Computed values

r2SCAN+D3(BJ) run on ZrAl (space group P4/mmm) finished: ρλ figure of merit for basal-plane transport = 8.552 10⁻¹⁶ Ω m², c-axis resistivity–mean free path product = 13.49 10⁻¹⁶ Ω m²
SevenNet-0 (machine-learned potential) run on titanite-type CaGe2O5 (space group C2/c), +2% biaxial strain in the (001) plane finished: atomic volume = 12 A^3/atom [measured: unstrained CaGe2O5 (P1): volume = 11.28 Å³/atom (diffraction)]
HSE06+D3 run on InCl₂Br (space group No. 12), under +3% shear between [010] and [001] finished: average nearest-neighbour interatomic distance = 2.569 Å, shortest Cl–neighbor distance in the first coordination shell = 2.536 Å, longest center-to-vertex distance in the Cl coordination polyhedron = 2.542 Å
PET-OMAD-S (machine-learned potential) run on AlPS₄ (space group No. 82) finished: ΔEf = -0.6 eV/atom
PBEsol+D3(BJ) run on Al₃InN₂As₂ (space group No. 156) (remark: doubtful: it includes the strain energy of another functional's geometry) finished: ΔEf = -0.3 eV/atom
DFT (r2SCAN) run on BiAlBa₂O₆ (space group No. 225) (remark: without LO-TO splitting) finished: highest Γ-point phonon frequency = 684 1/cm
rVV10 run on As₄O₇ (space group No. 2) finished: ΔEf = -1.2 eV/atom
r2SCAN+rVV10 run on CuNiRhHf (space group No. 47) finished: ΔEf = -0.6 eV/atom